rev-vdW-DF2 gives marcasite-type RuSb2 [Pnnm] (remark: doubtful: the gap is so narrow that the bands may be crossed or inverted) a theoretical energy band gap of 0.1 eV. Experiment gives RuSb2 (Pnnm) a band gap of 0.3 eV (powder, 300 K, thermal activation of conductivity).